Simulation summary

Compound; Symmetry; Case; Method; Remark; Result; experimental value
w-boron nitride; -; biaxial ε_∥ = -1%, (10-10) plane; HSE06@PBE; -; calculated band gap E_g 6.5 eV; unstrained BN (phase not stated): band gap = 6.4 eV (300 K, indirect)
fluorite-type strontium chloride; No. 225; -; DFT (LDA); -; calculated E_g^dir 5.099 eV; band gap = 7.5 eV (Cl K and L2)
rhombohedral C2MoNbTa; No. 160; -; DFT (r2SCAN); without LO-TO splitting; highest-frequency Γ mode without LO–TO splitting 626 cm-1; -
NbRh3; Pm-3m; -; WC; -; calculated band gap E_g 0.0 eV; -
tetragonal GeSiSn2; No. 115; -; SevenNet-l3i5 (machine-learned potential); -; lowest optical-branch frequency at the BZ center (negative for an imaginary mode) 74.93 cm-1; -
cubic Li (lithium); No. 225; -; DFT (r2SCAN); -; "dimensionless electron–phonon coupling λ_el-ph 0.371; electron mean free path at 300 K 11.87 nm"; Li (phase not stated): electron–phonon coupling constant = 0.25 (point-contact (transport-like) lambda, free-electron model, point-contact spectroscopy)
VMoCSi; P3m1; -; MACE-MPA-0 (machine-learned potential); -; bulk modulus K 176 GPa; -
face-centered cubic platinum; -; uniaxially strained by +4.5% along [110]; DFT-PBEsol; doubtful; "dimensionless electron–phonon coupling λ_el-ph 0.578; electron mean free path at 300 K 6.136 nm"; unstrained Pt (Fm-3m): electron–phonon coupling constant = 0.6 (empirical, from tunnelling, Tc and specific heat)
rock-salt HfN; Fm-3m; -; SevenNet-l3i5 (machine-learned potential); without LO-TO splitting; highest-frequency Γ mode without LO–TO splitting 439 cm-1; -
δ-AuSn; No. 194; pressure: 2 GPa; DFT-PBEsol; -; "in-plane ρ_0 × λ (⊥ c) 10.21 10⁻¹⁶ Ω m²; ρλ figure of merit for c-axis transport 11.88 10⁻¹⁶ Ω m²"; -
PbSb2O6-type strontium metaantimonate; -; -; DFT-PBEsol; -; "lowest optical-branch frequency at the BZ center (negative for an imaginary mode) 125.1 cm-1; lattice thermal conductivity (κ_xx + κ_yy + κ_zz)/3 at 300 K 8.802 W/m-K; lattice thermal conductivity κ_⊥ (normal to c) at 300 K 11.08 W/m-K; lattice thermal conductivity in the c direction at 300 K 4.254 W/m-K; average lattice thermal conductivity of the isotopically pure crystal at 300 K 8.850 W/m-K"; -
rutile tin dioxide; No. 136; biaxial ε_∥ = +1.5%, (001) plane; DFT-PBEsol; -; "isotropic aggregate V_P 6.528 km s⁻¹; transverse acoustic velocity v_T in polycrystalline form 3.584 km s⁻¹; Debye temperature derived from elastic moduli 513.5 K"; "unstrained SnO2 (P42/mnm): Debye temperature = 570 K; unstrained SnO2 (cassiterite, P42/mnm): longitudinal speed of sound = 6.95 km/s, transverse speed of sound = 3.4 km/s"